formula	symmetry	case	functional	remark	result	experiment
(001)-oriented ordered In0.5Al0.5Se surface	#15	17.2 Å film	r2SCAN meta-GGA	-	theoretical smallest direct gap 1.211 eV	-
Sc4Pd2NiZn	R-3m	neutral Pd vacancy, 32-atom cell, from the pure elements	MACE-MPA-0 (machine-learned potential)	-	formation energy 2.3 eV	-
La4Ni3Sb8	#115	neutral missing La atom (v_La) (13-fold site), 30-atom cell, from the pure elements	GGA-PBEsol	-	formation energy 4.3 eV	-
Nb2CSSe	#156	N incorporated on the C sublattice (N_C), 1 in 7	HSE06+D3(BJ)	-	substitution energy -0.8 eV	-
full-Heusler MnCo2Al	-	Cu incorporated on the Mn sublattice (Cu_Mn), 1 in 8	DFT-LDA	doubtful: it includes the strain energy of another functional's geometry	substitution energy 0.7 eV	-
Magnéli phase Ti6O11	#2	F incorporated on the O sublattice (F_O) (site 1 of 11), 1 in 22	GGA-PBEsol	-	density of states within about 0.4 eV of the Fermi level 0.578 states/eV per atom; spin polarisation near the Fermi level 13.12 %; net spin moment of the cell 1.907 μB; largest spin moment on one atom 0.317 μB	-
(010)-oriented Ni3AgSn2Bi surface	#8	4.2 Å film	DFT-LDA	-	work function 4.7 eV	-
AlGa3PAs2Sb	#1	-	optB88-vdW	-	mean electron effective mass 0.03 m_e	-
MgGd3O	#166	Cu incorporated on the Mg sublattice (Cu_Mg), 1 in 6	GGA-PBEsol	-	density of states within about 0.4 eV of the Fermi level 1.205 states/eV per atom; net spin moment of the cell 0.073 μB; largest spin moment on one atom 6.968 μB	-
Sr3Fe3Si2NbO14	#150	-	r2SCAN meta-GGA	not the ground state	largest spin moment on one atom 3.886 μB	ordered moment = 3.87 μB (for Fe, 1.8 K, neutron powder diffraction)
(100)-oriented perovskite gadolinium orthochromite surface	-	11.0 Å film	rMS-RPBEl	not the ground state; doubtful: it includes the strain energy of another functional's geometry	surface energy 1.3 J/m2	-
(110)-oriented ordered BaSe0.5Te0.5 surface	#123	10.1 Å film	HISS+SOC	-	ionization energy 4.8 eV	-
MgZr5In6	#2	neutral In interstitial (In_i), 24-atom cell, from the pure elements	GGA-PBEsol	-	formation energy 2.4 eV	-
LaRhSb2	-	slab cut parallel to the (100) plane, about 13 Å thick (on the ordered crystal's own axes)	rev-vdW-DF2	-	work function 3.8 eV	-
(11-20)-oriented V2Mn3CoSi2 surface	#160	9.9 Å film	r2SCAN meta-GGA	doubtful	surface energy 2.4 J/m2	-
BaScCuSe3	#63	-	MACE-MPA-0 (machine-learned potential)	-	shear modulus (Hill average) 26.40 GPa; Young's modulus (Hill average) 66.55 GPa; highest zone-centre vibration of the computed cell 230.3 cm⁻¹; Poisson's ratio (Hill average) 0.260; longitudinal speed of sound in a polycrystal 3.875 km/s; transverse speed of sound in a polycrystal 2.206 km/s	-